Simulation summary

crystal	symmetry	case	theory	remark	result	experimental value
W3V	#65	-	PET-OMAD-S (machine-learned potential)	without LO-TO splitting	ω_max(Γ) 272 cm^-1	-
CuNi2	#139	-	LDA (VWN)	-	electronic density of states near the Fermi level (within about 0.2 eV) 1.421 states/eV per atom; average v_F 2.249 10⁵ m/s; spin polarization near the Fermi level -68.05 %; maximum site-projected spin moment 0.462 μ_B	-
SnMgO2	#99	with the lattice vectors of CdSnO2	PBEsol+D3	doubtful	hole effective mass (harmonic mean over directions) 1.045 mₑ	-
CaCu5-type Ni5La	#191	under 8 GPa pressure	DFT-PBEsol	-	average volume per atom 13.1 Å3/atom	Ni5La (P6/mmm) at ambient pressure: volume 14.42 Å³/atom (diffraction)
ordered Sc0.5In0.5N	#166	-	DFT-PBE	-	hole effective mass (harmonic mean over directions) 0.414 mₑ	-
MgNi4Si	#187	-	revTPSS	doubtful: it includes the strain energy of another functional's geometry	enthalpy of formation -0.25 eV atom⁻¹	-
Ag	-	-	PET-OMAD-S (machine-learned potential)	-	average volume per atom 16.6 Å3/atom	volume 17.05 Å³/atom (293 K, diffraction)
V2CdSe4	#227	-	DFT-PBEsol	-	electronic density of states near the Fermi level (within about 0.4 eV) 0.829 states/eV per atom; spin polarization near the Fermi level 97.57 %; maximum site-projected spin moment 1.919 μ_B	-
GeSe	-	2D sheet	DFT (LDA)	-	ionization potential (IP) 4.40 eV	-
MnCoCSe	#31	-	DFT-PBEsol	-	average volume per atom 12.0 Å3/atom	-
MgY2Ge2	P4/mbm	-	LAK	doubtful: it includes the strain energy of another functional's geometry	enthalpy of formation -0.77 eV atom⁻¹	-
GaAlBN3	Cmcm	-	rev-vdW-DF2	-	enthalpy of formation -0.71 eV atom⁻¹	-
AlNaHg2As2	#72	with the lattice vectors of K2NaAlAs2	DFT-r2SCAN	-	electronic density of states near the Fermi level (within about 0.4 eV) 0.338 states/eV per atom	-
Co5Ru	#10	+0.5% uniaxial strain parallel to [010]	revPBE	-	magnetic moment 1.44 Bohr magnetons per atom	-
PbMn6Ge	#123	-	DFT-PBE	not the ground state	ρ 9.137 g/cm^3; average nearest-neighbour interatomic distance 2.620 angstrom; a-axis length 5.519 angstrom; c lattice constant 3.636 angstrom; ⟨d_NN⟩ (Pb site, 12-fold coordination) 2.764 angstrom	-
BN	#194	-	GFN1-xTB (tight binding)	-	lowest zone-center optical phonon frequency (negative if imaginary) 18.84 cm^-1	-
Fe2Co7Pt	P3m1	-	EAM (force field)	-	Voigt–Reuss–Hill shear modulus 51.94 GPa; aggregate Young's modulus Y (VRH) 141.7 GPa; elastic stiffness c11 229.7 GPa; elastic stiffness c12 159.4 GPa; elastic stiffness c13 118.4 GPa; elastic stiffness c33 319.7 GPa	-
ordered In0.5Ga0.5S0.5Se0.5	#160	-3% uniaxial strain parallel to [11-20]	PBE+D3(BJ)	-	average volume per atom 24.9 Å3/atom	-
Pd6GeSi2	P-6	-1% uniaxial strain along [0001]	DFT-PBE	-	strain energy 0.343 meV atom⁻¹; uniaxial tensile stress (negative in compression) -0.644 GPa	-
ordered In0.5Ga0.5AlO3	#8	+1.5% biaxial strain parallel to (010)	PBE0@PBE	-	calculated direct band gap 5.165 eV	-
cubic BaTiO3	Pm-3m	+2% uniaxial strain along [001], other dimensions held	DFT-PBE	doubtful	hole effective mass (harmonic mean over directions) 1.218 mₑ	-
SnPtS4	P2/m	at 4 GPa	PBE+D3(BJ)	-	longest Sn bond length in the first coordination shell 2.564 angstrom; ΔV/V -8.459 %	-
CuGaInO4	#160	-2% uniaxial strain parallel to [0001]	DFT-PBEsol	-	average volume per atom 11.5 Å3/atom	-
cubic SrSi2	-	-	DFT-PBE	without LO-TO splitting	ω_max(Γ) 400 cm^-1	-